DFT results

Compound & Space group & Case & Method & Remark & Result & expt. \\
\hline
orthorhombic Ba₂Hg₃Ga & Pmm2, orthorhombic & - & GGA-PBEsol & - & E_f -0.53 eV/atom & - \\
LaLuScAu3 & I4/mmm & - & GGA-PBEsol & - & volume per atom 21.6 Å^3/atom & - \\
trigonal LiRuF₆ & P312, trigonal & - & GGA-PBEsol & doubtful & effective mass of electrons 5.26 m₀ & - \\
orthorhombic Ba₂Tl₂O₅ & Ima2, orthorhombic & -1.2% (001) biaxial strain & r2SCAN+SOC & - & volume per atom 18.0 Å^3/atom & unstrained Ba2Tl2O5 (Pnma): volume 18.17 Å³/atom (diffraction) \\
monoclinic Sr₂Sn₄TeS₅ & C2, monoclinic & - & r²SCAN & doubtful: the cells may differ in a second way, such as a distortion that only some of them made, so their differences needn't come from the stated change & mean high-frequency relative permittivity 10.54 & - \\
orthorhombic W₂RuNi & Pmm2, orthorhombic & -1% strain applied along the [001] axis & AM05 & - & average band velocity magnitude at EF 3.610 10⁵ m/s; total energy per atom referenced to zero strain 1.648 meV atom⁻¹; uniaxial stress (+ tensile, − compressive) -3.695 GPa & - \\
tetragonal B₂PAs & P-4m2, tetragonal & +0.75% (100) biaxial strain & DD-r2SCANH & - & calculated E_gap 1.80 eV & - \\
YScAg4 & C2/m & +1% biaxial strain in the (010) plane & optB86b-vdW & - & electronic DOS in a window of about ±0.2 eV centered on the Fermi energy 0.432 states/eV per atom & - \\
LaAg2Al2 & I4/mmm & - & SCAN+rVV10 & - & volume per atom 20.9 Å^3/atom & - \\
hexagonal TaMoRu₃Pt₃ & P-6m2, hexagonal & - & GGA-PBEsol & - & C33 602.5 GPa; C44 151.6 GPa; Hill-averaged Poisson ratio 0.285; longitudinal sound speed in the polycrystalline material 5.599 km s⁻¹; isotropic aggregate VS 3.068 km s⁻¹; Debye temperature ΘD from the average sound velocity 417.6 K & - \\
tetragonal AgAlSiS₄ & I-4, tetragonal & +0.5% (001) biaxial strain & N12 & - & softest optical mode frequency at q = 0 (negative if unstable) 67.41 cm^-1; mean high-frequency relative permittivity 4.994; directionally averaged long-wavelength refractive index 2.235; optical birefringence (extraordinary minus ordinary) -0.015 & - \\
monoclinic NiAs₂ & C2/c, monoclinic & - & TASK & doubtful & effective mass of electrons 0.65 m₀ & - \\
MgCoO2 & P4/mmm & - & DFT-LDA & not the ground state & magnetic moment 0.55 μB per atom & - \\
cinnabar-type HgO & - & +4.5% (11-20) biaxial strain & rVV10 & without LO-TO splitting & highest phonon wavenumber at q = 0 (without LO–TO splitting) 533 cm^-1 & - \\
rhombohedral CsKBrI & R3m, rhombohedral & - & GGA-PBEsol & - & softest optical mode frequency at q = 0 (negative if unstable) 53.25 cm^-1; mean high-frequency relative permittivity 2.815; directionally averaged long-wavelength refractive index 1.678; optical birefringence (extraordinary minus ordinary) 0.006 & - \\
full-Heusler Co₂MnGa & - & - & PET-OMat-S (machine-learned potential) & - & softest optical mode frequency at q = 0 (negative if unstable) 225.3 cm^-1 & - \\
monoclinic Cu₂Al₂Te₃Se & C2, monoclinic & - & PET-MAD-S 1.6 (machine-learned potential) & - & E_f -0.50 eV/atom & - \\
monoclinic ScIn₂AlO₆ & C2/m, monoclinic & - & GGA-PBEsol & - & hole conductivity effective mass (directional harmonic mean) 1.228 m₀; shear modulus (VRH average) 89.04 GPa; Young's modulus (Voigt–Reuss–Hill average) 229.1 GPa; Hill-averaged Poisson ratio 0.287; longitudinal sound speed in the polycrystalline material 7.043 km s⁻¹ & - \\
rhombohedral CdZnIn₄O₈ & R3m, rhombohedral & (0001)-plane biaxial strain: +1.6%, cell clamped out of plane & M08-SO & - & calculated E_gap 4.63 eV & - \\
Ba2TaSnO6 & P4/mmm & +1.5% uniaxial strain along [110] & GGA-PBEsol & - & volume per atom 14.5 Å^3/atom & - \\
monoclinic BiAs₂PS₆ & Pm, monoclinic & - & PET-MAD-S 1.6+D3(BJ) (machine-learned potential) & - & E_f -0.24 eV/atom & - \\
tetragonal AlGaSe₅ & I-4, tetragonal & - & r²SCAN & - & mass density 4.612 g/cm^3; average nearest-neighbour interatomic distance 2.458 Å; lattice parameter a 7.423 Å; unit-cell parameter c 6.425 Å; average distance from Ga to its 4 nearest neighbors 2.430 Å; average distance from Al to its 4 nearest neighbors 2.420 Å & - \\
CuSnF6 & P-1 & -4.5% uniaxial strain along [010] & GGA-PBEsol & - & magnetic moment 0.12 μB per atom & - \\
LaPdIn2 & Cmcm & - & HSE & - & calculated E_gap 0.00 eV & - \\
cubic V₆CuAu & Pm-3, cubic & - & r²SCAN & doubtful & magnetic moment 0.35 μB per atom & - \\
epsilon-Fe & - & -1.5% (11-20) biaxial strain & EAM (force field) & - & volume per atom 12.2 Å^3/atom & unstrained Fe (Im-3m): volume 11.76 Å³/atom (298 K, diffraction) \\
tetragonal RhIn₂ & I4/mcm, tetragonal & - & GGA-PBEsol & - & volume per atom 19.5 Å^3/atom & - \\
monoclinic Ti₂SiGe & P2/m, monoclinic & - & N12 & - & E_f -0.71 eV/atom & - \\
BeZnTe2 & Pmn21 & - & r²SCAN & - & longest Be–neighbour distance in the first coordination sphere 2.494 Å & - \\
rhombohedral CsNbCl₆ & R-3m, rhombohedral & - & r²SCAN & - & effective mass of electrons 1.23 m₀ & - \\
rhombohedral GdGa₃O₆ & R3, rhombohedral & - & MACE-MPA-0 (machine-learned potential) & - & E_f -2.33 eV/atom & - \\
cubic Rb₂TaMnF₆ & Fm-3m, cubic & - & SCAN+rVV10 & doubtful: a reported test of magnetic order or of stability may not show what is said of it & magnetic moment 0.20 μB per atom & - \\